HfSiC2 in Pmc21, #26 by GGA-PBEsol → volume 13 Å³ per atom
Cu3Au-type Ni3Sn by PET-OMat-S (machine-learned potential) → volume 13 Å³ per atom; vs experimental value: volume 13.03 Å³/atom (diffraction)
MoAg8 in I4/mmm by optB88-vdW → density of states within about 0.2 eV of the Fermi level 0.524 states/eV per atom, spin polarisation near the Fermi level -16.97 %, largest spin moment on one atom 2.678 μB
La2AgC in R-3m, #166 by MACE-MPA-0 (machine-learned potential) → elastic constant C44 22.31 GPa, Poisson's ratio (Hill average) 0.320, longitudinal speed of sound in a polycrystal 3.105 km/s, transverse speed of sound in a polycrystal 1.599 km/s, elastic Debye temperature 182.4 K
BaCa4Cd in P4/mmm, #123, biaxial ε∥ = -3%, (001) plane by r²SCAN → lattice constant a 3.869 Å, lattice constant c 16.24 Å, density 2.800 g/cm³, mean distance to the nearest neighbour 3.588 Å, shortest distance from Cd to its first shell of neighbours 3.306 Å, longest distance from Cd to its first shell of neighbours 3.306 Å
Si5C in P3m1, #156, biaxial ε∥ = +1.6%, (0001) plane by MACE-MPA-0 (machine-learned potential) → lowest optical phonon at the zone centre (negative if imaginary) 98.16 cm⁻¹
AgSn2 in R-3m, #166 by r²SCAN → volume 26 Å³ per atom
IrSi in P4/nmm by SCAN → density of states within about 0.2 eV of the Fermi level 0.529 states/eV per atom, mean Fermi velocity 5.793 10⁵ m/s
ScAsO4 (scandium arsenate) in P21/c, #14 by GGA-PBEsol → formation energy -2.3 eV per atom
TaCo2Al in Fm-3m by MACE-MPA-0 (machine-learned potential) (remark: without LO-TO splitting) → highest zone-center phonon 313 cm⁻¹
BaPbLu4O8 in Amm2, #38 by GGA-PBEsol → bulk modulus 128 GPa
face-centered tetragonal indium, +1% strain applied along the [001] axis by GGA-PBEsol → resistivity times mean free path, ρλ (in the basal plane) 7.490 10⁻¹⁶ Ω m², resistivity times mean free path, ρλ (along c) 6.965 10⁻¹⁶ Ω m²
GaAl2BAs4 in Amm2, #38 by B1WC → calculated band gap 1.2 eV
Ta2HfSnSe8 in C2/m, #12 by r2SCAN+D3(BJ) → density of states within about 0.4 eV of the Fermi level 0.315 states/eV per atom, highest zone-centre vibration of the computed cell 225.3 cm⁻¹
CdCo3Al2 in P4/mmm, #123 by PET-OMat-S (machine-learned potential) → elastic constant C44 109.0 GPa, Poisson's ratio (Hill average) 0.256, longitudinal speed of sound in a polycrystal 5.914 km/s, transverse speed of sound in a polycrystal 3.386 km/s, elastic Debye temperature 479.1 K
WN2 (tungsten dinitride) in Fd-3m, #227 by PET-OMAD-S (machine-learned potential) (remark: without LO-TO splitting) → highest zone-center phonon 1205 cm⁻¹